DFT results

Within GGA-PBEsol, Zn4CdS3Se2 (space group Immm) is found to have an atomic volume of 17.6 Å³/atom.
Within MACE-MPA-0 (machine-learned potential), Sr₂Sn₃O₈ (space group C2/m) is found to have an atomic volume of 15.4 Å³/atom.
Fe₁₃Co₂Ir (space group P4/mmm) was studied in GGA-PBEsol, where its atomic volume equals 11.3 Å³/atom.
CuAlTe2 (space group Pm) was studied in PET-MAD-S 1.6+D3(BJ) (machine-learned potential), where its atomic volume equals 25.9 Å³/atom.
ilmenite lithium niobate was studied in optB88-vdW, where its atomic volume equals 11.3 Å³/atom. Experiment gives it a volume of 11.26 Å³/atom (diffraction).
Mo₂Ir₃Co₃ (space group Amm2) was studied in GGA-PBEsol, where its atomic volume equals 12.9 Å³/atom.
Within HSE, Y2Sc6AlGaN10 (space group C2) is found to have an atomic volume of 11.6 Å³/atom.
Within PET-OMat-S (machine-learned potential), RhGeTe (space group Pbca) is found to have an atomic volume of 20.2 Å³/atom.